Rb2CuVS4 (Fddd): calculated and measured properties

Volume. Calculations give 27.56 Å³/atom with HSE06, 26.08 Å³/atom with r²SCAN+D3(BJ)-ATM, 30.17 Å³/atom with revPBE, 27.07 Å³/atom with LAK, 27.97 Å³/atom with PBE, 25.97 Å³/atom with HSEsol, 27.51 Å³/atom with PBE0, 26.89 Å³/atom with r²SCAN, 25.76 Å³/atom with PBEsol, 26.26 Å³/atom with rVV10, 26.22 Å³/atom with optB88-vdW, 26.73 Å³/atom with MS2, 24.04 Å³/atom with LDA and 26.86 Å³/atom with r²SCAN0. Experiment gives 26.55 Å³/atom (293 K, diffraction).